Simulation summary

Q: What does DFT (LDA) give for Fe3Co3Pb2C2 (Pmmm) (remark: doubtful: it includes the strain energy of another functional's geometry)?
A: The enthalpy of formation is 0.1 eV atom⁻¹.

Task: estimate the rev-vdW-DF2 result for Ga2OTeI2 (No. 25).
Answer: DOS near EF (about ±0.2 eV) 0.149 states/eV per atom

Q: What does DFT-PBEsol give for zirconium tungsten nitride (Zr4W3N7) (No. 12)?
A: The enthalpy of formation is -1.2 eV atom⁻¹.

Task: estimate the MACE-MPA-0 (machine-learned potential) result for manganese tantalum phosphide (MnTaP2) (No. 164).
Answer: minimum optical phonon frequency ω_min at the Γ point (imaginary modes negative) 145.5 cm⁻¹

Q: What does PET-OMAD-S+D3(BJ) (machine-learned potential) give for AlB7N8 (No. 42) (at 0.5 GPa)?
A: The cell volume per atom is 9 A^3/atom.

Q: What does rev-vdW-DF2 give for niobium tungsten vanadium silicide (NbWV2Si4) (No. 25) (remark: doubtful: it includes the strain energy of another functional's geometry)?
A: The enthalpy of formation is -0.2 eV atom⁻¹.

Task: estimate the PET-OMat-S (machine-learned potential) result for Mg5S3SeTe (No. 160).
Answer: enthalpy of formation -1.2 eV atom⁻¹

Task: estimate the DFT (LDA) result for palladium gold nickel germanide (Pd2AuNiGe2) (No. 187) (on the lattice of Pd2CoNiGe2).
Answer: DOS near EF (about ±0.2 eV) 0.410 states/eV per atom

Task: estimate the DFT-PBE result for SnAs2S2Te2 (No. 119) (on the lattice of SnIn2S2Te2).
Answer: mean distance to the closest neighbouring atom 2.692 Å and d_avg (As site to first-shell neighbours) 2.869 Å

Task: estimate the rev-vdW-DF2 result for hafnium ruthenium nitride (Hf2Ru5N7) (No. 12).
Answer: DOS near EF (about ±0.4 eV) 0.506 states/eV per atom

Task: estimate the DFT (LDA) result for the Fe-Pt-Ni compound FePt2Ni (No. 123) (remark: doubtful: it includes the strain energy of another functional's geometry).
Answer: enthalpy of formation -0.2 eV atom⁻¹

Task: estimate the PBE+SOC result for gallium aluminum nitride (Ga2AlN3) (No. 156) (remark: doubtful: it includes the strain energy of another functional's geometry).
Answer: enthalpy of formation -0.9 eV atom⁻¹

Task: estimate the PET-OMat-S+D3(BJ) (machine-learned potential) result for MgCdSn2O6 (Cm) (-1% uniaxial strain along [100]).
Answer: cell volume per atom 13 A^3/atom

Task: estimate the rev-vdW-DF2 result for the Pb-Ga-Bi compound Pb6GaBi (No. 166) (remark: doubtful: it includes the strain energy of another functional's geometry).
Answer: enthalpy of formation 0.1 eV atom⁻¹

Q: What does PET-MAD-S 1.6+D3(BJ) (machine-learned potential) give for Sr2Cl2BrI (R3m) (+3.6% biaxial strain in the (0001) plane)?
A: The cell volume per atom is 34 A^3/atom.

Task: estimate the PBE+D3(BJ) result for Na2K2OBr2 (No. 139).
Answer: electron effective mass 0.37 m_e

When FeCo (Pm-3m) is measured, the density is 8.23 g/cm³ (wairauite, calculated from X-ray cell) and a = 2.85 Å (B2, 298 K).
Q: What does DFT-PBEsol give for B2 FeCo (No. 221)?
A: The density is 8.581 g/cm³, the mean distance to the closest neighbouring atom is 2.434 Å, the lattice constant a is 2.811 Å and the mean bond length between the Fe site and its 8 nearest neighbours is 2.434 Å.

Q: What does RPBE give for A15 InNb3?
A: The DOS near EF (about ±0.2 eV) is 1.561 states/eV per atom.

Q: What does DFT (LDA) give for Zn2SbBr (No. 156) (remark: doubtful)?
A: The Fermi velocity averaged over the Fermi surface is 3.929 10⁵ m/s.

Task: estimate the DFT-PBE result for Sc3InN4 (C2/c) (remark: doubtful: it includes the strain energy of another functional's geometry).
Answer: enthalpy of formation -1.5 eV atom⁻¹

Q: What does PBE+D3(BJ) give for tantalum tungsten molybdenum selenide (TaWMo2Se8) (No. 156)?
A: The cell volume per atom is 20 A^3/atom.

Task: estimate the HSE06@PBE result for SiPCl (No. 1) (+1.6% uniaxial strain along [001]).
Answer: computed bandgap energy 1.3 eV

Task: estimate the rev-vdW-DF2 result for MoVSSe3 (No. 156).
Answer: magnetic moment per atom 0.1 μB/atom

Measurements on unstrained Fe (Im-3m) find a band gap of 0 eV (a metal, no gap).
Q: What does DFT (LDA) give for bcc Fe (No. 229) (+1.5% biaxial strain in the (111) plane)?
A: The computed bandgap energy is 0.0 eV.

Q: What does rev-vdW-DF2 give for H2TeO4 (P212121) (-1.5% biaxial strain in the (001) plane)?
A: The strain energy per atom is 1.056 meV per atom and the avg. in-plane stress (+ = tension) is -0.695 GPa.

Experimentally, unstrained AlN (2H, P63mc) has a band gap of 6.2 eV (300 K).
Q: What does DFT-HSE06 give for wurtzite AlN (on the lattice of GaN)?
A: The computed minimum direct band gap is 4.848 eV.

Task: estimate the PET-OMAD-S (machine-learned potential) result for tungsten sulfide (WS3) (No. 63).
Answer: cell volume per atom 38 A^3/atom

Q: What does DFT-PBE give for ordered In0.5Ga1.5O3 (No. 8)?
A: The lattice constant a is 12.80 Å, the lattice parameter b is 3.177 Å, the c lattice constant is 6.010 Å, the density is 5.851 g/cm³, the mean distance to the closest neighbouring atom is 1.910 Å and the conventional unit-cell parameter β is 102.9 °.

Q: What does DFT-PBE give for the Mo-Ru compound MoRu (No. 187) (+2.4% biaxial strain in the (0001) plane, other dimensions held)?
A: The DOS near EF (about ±0.2 eV) is 1.053 states/eV per atom, the Fermi velocity averaged over the Fermi surface is 4.441 10⁵ m/s, the strain energy per atom is 33.34 meV per atom and the avg. in-plane stress (+ = tension) is 13.84 GPa.

Q: What does DFT-PBEsol give for In3PAs2 (No. 156) (remark: doubtful)?
A: The elastic stiffness coefficient c44 is 23.36 GPa, the Poisson's ratio (Voigt–Reuss–Hill average) is 0.312, the empirical Vickers hardness estimate is 3.805 GPa, the longitudinal sound velocity vl (polycrystalline) is 4.187 km s⁻¹, the aggregate shear-wave velocity VS is 2.188 km s⁻¹ and the elastic-constant Debye temperature TD is 241.1 K.

Q: What does DFT-PBE give for Sr2OCl2 (Cmmm) (on the lattice of Sr2OBr2)?
A: The hole effective mass mh* harmonically averaged over directions is 2.390 m_e.

Q: What does DFT-PBEsol give for Mo4WAs4P (No. 8) (+0.8% biaxial strain in the (001) plane)?
A: The cell volume per atom is 16 A^3/atom.